DFT results

TiVAl$_{4}$ intermetallic [I4$_{1}$md] was studied in DFT-PBEsol, where its computed energy gap equals 0.00 eV.

Experimentally, BaSi2 (Pnma) has a formation enthalpy of -140 kJ/mol (powder, Knudsen effusion vapour pressures). Within DFT (r2SCAN), orthorhombic BaSi$_{2}$ is found to have an E$_{form}$ of -0.46 eV atom⁻¹.

Within r2SCAN+rVV10, zinc manganese tungsten sulfide (Zn$_{2}$MnWS$_{6}$) [P1] is found to have a density of 5.00 g/cm^3, an energy above the convex hull of competing phases of 67 meV atom⁻¹, an E$_{coh}$ per atom of 4.21 eV atom⁻¹ and a N(E$_{F}$) of 0.08 per eV per atom.

The (001) surface plane of MgB$_{2}$C$_{2}$ [Cmce] was studied in DFT (r2SCAN), where its vacuum work function equals 3.74 eV.

scandium tin oxide (Sc$_{2}$SnO$_{4}$) [P2$_{1}$/c] was studied in r2SCAN+rVV10, where its E$_{form}$ equals -3.16 eV atom⁻¹.

Within DFT (r2SCAN), gallium zirconium oxide (Ga$_{2}$ZrO$_{5}$) [Cmcm] is found to have a density of 5.34 g/cm^3, an energy above the convex hull of competing phases of 98 meV atom⁻¹ and an E$_{coh}$ per atom of 5.81 eV atom⁻¹.

ZrNb$_{3}$Mn$_{8}$ intermetallic [Cm] was studied in DFT (r2SCAN), where its G equals 96 GPa and its modulus of elasticity in tension equals 218 GPa.

Within r2SCAN+rVV10, nickel tin telluride (Ni$_{3}$SnTe$_{4}$) [P$\bar{3}$m1] is found to have a net magnetization of 0.00 Bohr magnetons per atom.